| Crystal | Space group | System | Theory | Remark | Result | observed |
|---|---|---|---|---|---|---|
| intermetallic TaNbAl6 | Cmmm, No. 65 | - | WC | - | formation enthalpy -0.37 eV atom⁻¹ | - |
| NbS2Se6W3 | P3m1, No. 156 | +3.6% biaxial strain parallel to (0001) | GFN1-xTB (tight binding) | - | atomic volume 19.1 Å3/atom | - |
| MgZn4S4Se | R3m | - | PW91 | - | atomic volume 21.8 Å3/atom | - |
| intermetallic W3Mo | P2/m, No. 10 | - | EAM (force field) | - | atomic volume 15.9 Å3/atom | - |
| RuCoSi4 | R-3m | - | GGA-PBEsol | - | unit-cell parameter a 3.739 Å; lattice constant c 20.24 Å; D_calc 5.537 g cm⁻³; mean nearest-neighbor separation 2.303 Å | - |
| yttrium scandium indium nitride (YScInN3) | Cmmm, No. 65 | - | SevenNet-0+D3(BJ) (machine-learned potential) | - | shear modulus (VRH average) 90.44 GPa; E_VRH 233.2 GPa; highest zone-center phonon frequency of the computed cell 548.0 1/cm; energy relative to the ordered I4mm structure -11.81 meV atom⁻¹; isotropic Poisson ratio (VRH) 0.289; longitudinal wave speed c_L in a polycrystal 7.008 km/s | - |
| CdZnSSe | Pmm2 | -1.6% biaxial strain in the (001) plane | GGA-PBE | - | unit-cell parameter a 4.009 Å; lattice constant b 4.058 Å; lattice constant c 6.000 Å; D_calc 4.913 g cm⁻³; mean nearest-neighbor separation 2.452 Å; shortest center-to-vertex distance in the S coordination polyhedron 2.386 Å | - |
| W2MoS4Se2 | P3m1 | +2% uniaxial strain along [0001] | PBE+D3(BJ) | - | mean transverse strain ε_trans -0.095 % | - |
| BaTiO3 | Amm2 | - | PET-OMat-S+D3(BJ) (machine-learned potential) | - | atomic volume 13.1 Å3/atom | volume = 12.87 Å³/atom (diffraction) |
| W3MoSe5Te3 | Pm | - | GLLB-SC | - | calculated smallest direct gap 1.066 eV | - |
| B3InN3P | Pmm2, No. 25 | - | PBE+D3(BJ) | - | calculated smallest direct gap 0.220 eV | - |
| Zn3Bi2 | Pn-3m | at 1.5 GPa | MACE-MPA-0 (machine-learned potential) | - | atomic volume 27.3 Å3/atom | - |
| aluminum oxide (Al2O3) | R3m, No. 160 | - | GGA-PBEsol | - | conduction-band effective mass 0.37 mₑ | - |
| ClGePSn | R3m, No. 160 | - | GGA-PBEsol | - | D_calc 4.732 g cm⁻³; mean nearest-neighbor separation 2.729 Å; unit-cell parameter a 3.916 Å; lattice constant c 20.43 Å; ⟨d_NN⟩ (Ge site, 6-fold coordination) 2.799 Å | - |
| hcp Au | P63/mmc | +5.4% shear strain between [1-100] and [0001] | EAM (force field) | without LO-TO splitting | ω_max(Γ) 115 1/cm | - |
| yttrium aluminum nitride (YAl3N4) | Pm-3m, No. 221 | with the lattice vectors of ScAl3N4 | r²SCAN | - | conduction-band effective mass 0.33 mₑ | - |